Formula  Space group  System  Method  Remark  Volume [Å³ per atom]  experiment
SnIn2CaO6  R3  (10-10) biaxial strain, ε = +0.75%  MACE-MPA-0 (machine-learned potential)  -  13.6  -
In3AlP4  I-42m  -  DFT (PBEsol)  -  24.0  -
Zn2TiPbO6  R3  -  r²SCAN+rVV10  -  11.1  -
SnZnSc2O6  R3  +2% [0001] uniaxial strain  DFT (PBEsol)  -  11.6  -
V3TaCN3  P4mm  -  HSE06 hybrid DFT  -  9.2  -
Ga3Al3N2Sb4  P3m1  -  DFT-LDA  -  22.1  -
inverse perovskite Sr3NSb  -  (001) biaxial strain, ε = -3%  GAM  -  28.2  -
Ni2MnSc  P4/mmm  -  optPBE-vdW  -  13.9  -
ZrNbN2  Pmma  -  SCAN  -  11.4  -
AlGaScN3  I4mm  (110) biaxial strain, ε = +3%  DFT (PBEsol)  -  10.1  -
PtCu2Ni3  C2/m  -  HSE06 hybrid DFT  doubtful  12.7  -
boron nitride (BN)  P-6m2  -3% [1-100] uniaxial strain  r²SCAN+rVV10  -  8.6  unstrained BN (F-43m): volume = 5.91 Å³/atom (diffraction)
B3P2Sb  Imm2  -  OFR2  -  13.6  -
Bi2PbO4  R-3m  -  vdW-DF3-opt2  -  19.6  -
ordered ZnSe0.125Te0.875  P3m1  -  HSE06 hybrid DFT  -  28.3  -
Nb2Se  P4/nmm  -  r²SCAN+rVV10  -  19.0  Nb2Se (C2/m): volume = 18.51 Å³/atom (diffraction)
wurtzite magnesium selenide  -  +1.5% [11-20] uniaxial strain  SevenNet-0+D3(BJ) (machine-learned potential)  -  26.1  -
CuAs3O8  C2/m  -  DFT (PBEsol)  doubtful: two programs disagree under PBEsol  13.1  -
antifluorite rubidium sulphide  Fm-3m  -  mBEEF  -  39.9  volume = 37.31 Å³/atom (diffraction)
Mo2Hf2C3N  Pmmm  -  PET-OMAD-S (machine-learned potential)  -  11.1  -
Ca2SiGeO6  Fm-3m  -  r2SCAN meta-GGA  -  9.7  -
CdPbS2  R-3m  -  WC  -  22.9  -
AlWO4  C2/m  (001) biaxial strain, ε = -2%  DFT (PBEsol)  -  9.7  unstrained AlWO4 (C2/m): volume = 9.78 Å³/atom (diffraction)
hafnium indium carbide MAX phase  -  -  DFT-LDA  -  16.7  -